When HfRhGe in P-62m, hexagonal (+2.25% biaxial strain in the (0001) plane) is calculated with DFT-LDA, the average DOS within approximately ±0.2 eV of the Fermi level is 0.793 states/eV per atom. When Au2AgIn in Pmm2, orthorhombic is calculated with rev-vdW-DF2, the average DOS within approximately ±0.2 eV of the Fermi level is 0.265 states/eV per atom and the mean magnitude of the group velocity on the Fermi surface is 11.87 10⁵ m/s. We ran GGA-PBE on NdGeSi in Imma, orthorhombic (-1.5% biaxial strain in the (001) plane) (remark: doubtful) and found that its average DOS within approximately ±0.2 eV of the Fermi level is 1.300 states/eV per atom, its spin polarization near the Fermi level is 65.46 % and its strain energy per atom is 1.013 meV/atom. When NaSn3 in Pm-3m (+2.4% uniaxial strain along [001], other dimensions held) is calculated with DFT-LDA, the average DOS within approximately ±0.2 eV of the Fermi level is 0.418 states/eV per atom, the strain energy per atom is 2.704 meV/atom and the uniaxial stress σ (positive in tension) is 1.307 GPa. We ran LAK on Ni6GeSi2 in P-62m and found that its average DOS within approximately ±0.2 eV of the Fermi level is 0.341 states/eV per atom. When Mn4N in P-43m is calculated with revPBE (remark: doubtful), the average DOS within approximately ±0.2 eV of the Fermi level is 1.294 states/eV per atom. We ran GGA-PBE on LuIn3 in Pm-3m, cubic (on the lattice of LaIn3) (remark: doubtful) and found that its average DOS within approximately ±0.2 eV of the Fermi level is 0.416 states/eV per atom and its mean magnitude of the group velocity on the Fermi surface is 7.977 10⁵ m/s. When Zr2Si3C3Sn2 in P3m1, trigonal is calculated with GGA-PBEsol, the average DOS within approximately ±0.2 eV of the Fermi level is 0.531 states/eV per atom. We ran GGA-PBE on MnP-type FeAs in Pnma (at 10 GPa) (remark: doubtful) and found that its average DOS within approximately ±0.2 eV of the Fermi level is 0.277 states/eV per atom. When AuCuSn2 in P-3m1, trigonal (+2.4% uniaxial strain along [0001]) is calculated with r2SCAN+D3(BJ), the average DOS within approximately ±0.2 eV of the Fermi level is 0.309 states/eV per atom and the mean magnitude of the group velocity on the Fermi surface is 11.99 10⁵ m/s. When Nb (niobium metal) (at 10 GPa) is calculated with r2SCAN meta-GGA, the average DOS within approximately ±0.2 eV of the Fermi level is 1.376 states/eV per atom and the mean magnitude of the group velocity on the Fermi surface is 6.166 10⁵ m/s. We ran DFT-LDA on gamma′-AlNi3 and found that its average DOS within approximately ±0.2 eV of the Fermi level is 1.136 states/eV per atom, its mean magnitude of the group velocity on the Fermi surface is 2.120 10⁵ m/s and its highest spin moment of any atom is 0.000 μ_B. Experimentally, it has an ordered moment of 0.075 μB (cubic Cu3Au type (L1_2), for Ni, magnetisation).